Calculated properties

rev-vdW-DF2 predicts that TiSn2Se6 [C2/m] has a volume of 24.7 Å³ per atom.

PBEsol gives BaSr2Zr3O9 [P4/mmm] a volume of 14.3 Å³ per atom.

PET-MAD-S 1.6 (machine-learned potential) predicts that wurtzite mercury telluride (under 0.5 GPa pressure) has a volume of 35.2 Å³ per atom. Measurements on HgTe (F-43m) at ambient pressure find a volume of 34.01 Å³/atom (diffraction).

PBEsol predicts that B33 ZrNi [Cmcm] has a volume of 16.2 Å³ per atom. In experiments on it, the volume is 16.65 Å³/atom (diffraction).